Computed values

Compound; Space group; Theory; Result; experiment
Mn3Al2Si3O12; Ia-3d; revPBE; bulk modulus 149 GPa; bulk modulus 170 GPa (spessartine, powder, 298 K, Birch fit with B' fixed at 5, high-pressure X-ray diffraction)
rhombohedral K3B6O10Br; R3m; HSEsol; volume 13 Å³ per atom; volume 13.08 Å³/atom (293 K, diffraction)